DFT results

| Compound | Symmetry | System | Method | Calculated band gap [eV] | expt. |
|---|---|---|---|---|---|
| rhombohedral ScInAl2N4 | R-3m | - | HSE06 | 2.70 | - |
| monoclinic CeZrPd2Sb2 | C2/m | +3% uniaxial strain parallel to [11-20] | HSE06 | 0.00 | - |
| Mg3HgSe4 | P-43m | on the lattice of Mg3HgS4 | GLLB-SC | 3.04 | - |
| cubic AuInPd | F-43m | - | PBEsol+DMFT | 0.00 | - |
| orthorhombic LiNi2AsP | Cmcm | - | SOGGA11 | 0.00 | - |
| hexagonal Mo2Se3Te | P-6m2 | - | TPSSh | 0.91 | Mo2Se3Te (alloy, P63/mmc): optical gap 1.42 eV (1 layer, photoluminescence peak) |
| TiIrCoAl | F-43m | at 16 GPa | HSE06 | 0.00 | - |
| trigonal TbY2AuZn2 | P-3m1 | - | HSE12 | 0.00 | - |
| hexagonal RhB | P63/mmc | - | HISS | 0.00 | - |
| monoclinic AgAlSeTe | Cc | - | HSE06 | 2.11 | - |
| tetragonal KRbMg2Bi2 | P4mm | - | GW (G0W0 from r2SCAN) | 1.22 | - |
| hexagonal RbY2TlSe4 | P-6m2 | - | r2SCAN | 2.08 | - |
| triclinic Sc3CuO6 | P-1 | (010) biaxial strain, ε = -1.5% | HSE06 | 2.35 | - |
| orthorhombic LaSCl | Pnma | - | SCAN | 2.22 | - |
| tetragonal CaMgAg | I4mm | - | HSE12s | 0.00 | - |
| tetragonal MgZnO2 | P-4m2 | under biaxial strain of +2% in the (001) plane, other dimensions fixed | B3LYP | 3.75 | MgZnO2 (alloy, P63mc): band gap 4.5 eV (film) |